Calculated properties

| Crystal | Space group | Case | measured | Method | Remark | Result |
|---|---|---|---|---|---|---|
| trirutile NiTa₂O₆ | - | - | ordered moment 1.93 μB (for Ni, at 2 K, by neutron diffraction, on a powder) | revTPSS | - | spin moment of Ni 1.59 μB |
| face-centered cubic Rh | - | - | bulk modulus 270 GPa (fcc, 293 K, adiabatic) | r2SCAN | - | bulk modulus 282 GPa |
| monazite-type SrSeO₄ | - | - | volume 14.52 Å³/atom (diffraction) | AM05 | - | volume 15 Å³ per atom |
| B1 MgS | - | - | zone-centre LO phonon 430 cm⁻¹ (NaCl type) | HSE06 | - | highest phonon at Γ with LO-TO splitting 407 cm⁻¹; LO phonon at Γ 407 cm⁻¹ |
| BaSO₄ | Pnma, #62 | - | - | PBE | - | elastic constant C33 91.2 GPa; elastic constant C44 0.8 GPa; elastic constant C66 16.5 GPa |
| dreyerite (BiVO₄) | - | - | a = 7.303, c = 6.458 Å (dreyerite, zircon type) | optB88-vdW | - | lattice constant a 7.343 Å; lattice constant c 6.485 Å |
| spinel CdSc₂S₄ | - | - | - | r2SCANh | - | formation energy -1.9 eV per atom |
| celestine (SrSO₄) | Pnma, #62 | - | - | BLYP | - | electronic permittivity 2.70 |
| tetragonal BaWO₄ | - | - | - | PBE+D3 | - | elastic constant C33 81.5 GPa; elastic constant C44 27.3 GPa; elastic constant C66 33.9 GPa |
| rock-salt MnS | - | - | - | optB88-vdW | in its own antiferromagnetic order | magnetic moment 0.0 μB per atom |
| MnB₄ | P2₁/c, #14 | - | a = 5.476, b = 5.367, c = 5.502 Å (monoclinic, Peierls-distorted, single crystal, 300 K, P21/c setting, single-crystal X-ray diffraction, on the paper's own axes) | BEEF-vdW | - | lattice constant a 5.446 Å; lattice constant b 5.359 Å; lattice constant c 5.477 Å; cell angle β 114.91 degrees |
| fluorite CdF2 | Fm-3m | - | formation enthalpy -700.4 kJ/mol, or -2.42 eV/atom (298 K, fluorine bomb calorimetry) | rev-vdW-DF2 | - | formation energy -2.3 eV per atom |
| Ca₂CuO₃ | Immm, #71 | - | - | HSEsol | - | isotropic shear modulus 74.6 GPa; isotropic Young's modulus 188 GPa; isotropic Poisson's ratio 0.261; elastic constant C11 201 GPa; elastic constant C12 39.8 GPa; elastic constant C13 49.2 GPa |
| Bi₂Ge₃O₉ | P6₃/m, #176 | - | volume 14.86 Å³/atom (diffraction) | AM05 | - | volume 15 Å³ per atom |
| K2NiF4-type Sr₂RuO₄ | - | - | shear modulus 66.79 GPa (single crystal, 295 K), C11 235 GPa (single crystal, 4 K, pulse-echo ultrasound), C12 128 GPa (single crystal, 4 K, pulse-echo ultrasound), C13 71 GPa (300 K, resonant ultrasound spectroscopy) | RPBE | - | isotropic shear modulus 61.2 GPa; isotropic Young's modulus 157 GPa; isotropic Poisson's ratio 0.279; elastic constant C11 221 GPa; elastic constant C12 72.7 GPa; elastic constant C13 71.3 GPa |
| BaFeF₄ | Cmc2₁, #36 | - | - | r2SCAN | - | formation energy -3.3 eV per atom |
| full-Heusler Mn₂VGa | - | - | ordered moment -1.28 μB (for Mn, 295 K, neutron diffraction at room temperature), ordered moment 0.7 μB (for V, with roughly 8% anti-site disorder, at 6 K, by neutron diffraction) | HSE06+D3 | - | spin moment of Mn 3.87 μB; spin moment of V 2.36 μB |
| CrSb2 | Pnnm | - | Debye temperature 290 K (marcasite/loellingite type, 90 K, calorimetric, maximum of the temperature-dependent Debye temperature) | vdW-DF2 | - | longitudinal speed of sound 3.96 km/s; transverse speed of sound 2.40 km/s; Debye temperature 263 K |
| tetragonal Zn₃P₂ | - | on the r2SCAN structure | band gap 1.5 eV (300 K, direct) | HSE06 | - | computed least direct gap 1.20 eV |
| Na₂In₂GeSe₆ | Cc, #9 | - | - | SCAN | - | formation energy -0.8 eV per atom |
| B2 TiNi | Pm-3m | - | a = 3.015 Å (B2, 298 K) | r2SCAN+rVV10 | - | lattice constant a 2.980 Å |
| Cs₂HgSe₂ | Pbam, #55 | - | volume 39.83 Å³/atom (100 K, diffraction) | revPBE+D3 | - | volume 41 Å³ per atom |
| beta-MnB | - | - | volume 8.59 Å³/atom (300 K, diffraction) | HSE06+D3 | - | volume 9 Å³ per atom |
| α-Mg₂SiO₄ | - | - | a = 10.205, b = 5.984, c = 4.754 Å (295 K, diffraction, on the paper's own axes) | LDA | - | lattice constant a 10.059 Å; lattice constant b 5.907 Å; lattice constant c 4.714 Å |